Simulation summary

In experiments on B3BiO6 (C2), the electronic permittivity is 2.9 (monoclinic, single crystal, along b, 300 K, polarized IR reflectivity).
Q: What does DFT (PBEsol) give for BIBO (B3BiO6)?
A: The optical permittivity ε_opt is 3.48.

In experiments on CeN (Fm-3m), the band gap is 0 eV (a metal, no gap).
Q: What does HSE06 hybrid DFT give for CeN (Fm-3m) (on the r2SCAN structure)?
A: The computed electronic band gap is 0.00 eV.

Task: estimate the B3LYP result for NaCeP2Se6 (P21/c) (on the r2SCAN+rVV10 structure).
Answer: computed smallest direct band-gap energy Eg,dir 3.27 eV

Task: estimate the revPBE result for inverse spinel Fe2MgO4 (Imma, #74) (remark: in the model cell's axes, which needn't be the real crystal's).
Answer: elastic stiffness coefficient c11 242 GPa, elastic stiffness coefficient c12 84.3 GPa, elastic stiffness coefficient c13 106 GPa, elastic stiffness coefficient c33 224 GPa, elastic stiffness coefficient c44 86.0 GPa and elastic stiffness coefficient c66 51.7 GPa

In experiments on O4VYb (I41/amd), a = 7.043, c = 6.248 Å (zircon).
Q: What does RPBE give for zircon-type O4VYb?
A: The lattice parameter along the a axis is 7.238 Å and the c lattice constant is 6.356 Å.

In the lab, Be4B (P4/nmm) shows a bulk modulus of 123 GPa (298 K, adiabatic).
Task: estimate the PET-OMat, Reuss's bound at 300 K, on a structure that the potential relaxed and DFT didn't result for Be4B (P4/nmm).
Answer: B0 125 GPa

Experiment gives O3SeZn (β) a formation enthalpy of -652.7 kJ/mol (298 K, approximate, derived from dissolution enthalpy, acid solution calorimetry).
Task: estimate the vdW-DF3-opt2 result for O3SeZn (Pbca, #61).
Answer: E_f -1.19 eV/atom

Experiment gives BiO4Ta (phase not stated) a band gap of 2.6 eV.
Q: What does CAM-B3LYP give for orthorhombic BiO4Ta (on the r2SCAN structure)?
A: The computed electronic band gap is 7.47 eV.

Experiment gives Bi2Fe4O9 (Pbam) an ordered moment of 3.52 μB (single crystal, for Fe, 15 K, single-crystal neutron diffraction).
Task: estimate the DFT (PBE) result for mullite-type Bi2Fe4O9.
Answer: Fe spin moment 3.55 Bohr magnetons and O spin moment 0.17 Bohr magnetons

Q: What does r²SCAN+rVV10 give for CeNiC2 (Amm2)?
A: The E_f is -0.34 eV/atom.

Task: estimate the revPBE+D3 result for NaO5V2 (Pmmn, #59).
Answer: V spin moment 0.31 Bohr magnetons

Task: estimate the BEEF-vdW result for Bi5CsTi3 (P6/mmm, #191).
Answer: B0 22 GPa

In the lab, CuSO4·5H2O (P-1) shows a formation enthalpy of -2279.7 kJ/mol for CuSO4(H2O)5.
Task: estimate the DFT (PBE) result for CuSO4·5H2O (P-1, #2).
Answer: E_f -1.04 eV/atom

Measurements on Al20LaV2 (Fd-3m) find a = 14.623 Å (293 K, diffraction).
Task: estimate the BLYP result for Al20LaV2 (Fd-3m, #227).
Answer: lattice parameter along the a axis 14.805 Å

Q: What does BLYP give for Li2GeO3 (Cmc21)?
A: The elastic stiffness coefficient c33 is 130 GPa, the elastic stiffness coefficient c44 is 50.7 GPa and the elastic stiffness coefficient c66 is 36.5 GPa.

As measured, Hf5Sn3 (P63/mcm) has a volume of 21.79 Å³/atom (diffraction).
Q: What does rev-vdW-DF2 give for Hf5Sn3 (P63/mcm, #193)?
A: The volume is 21.6 Å3/atom.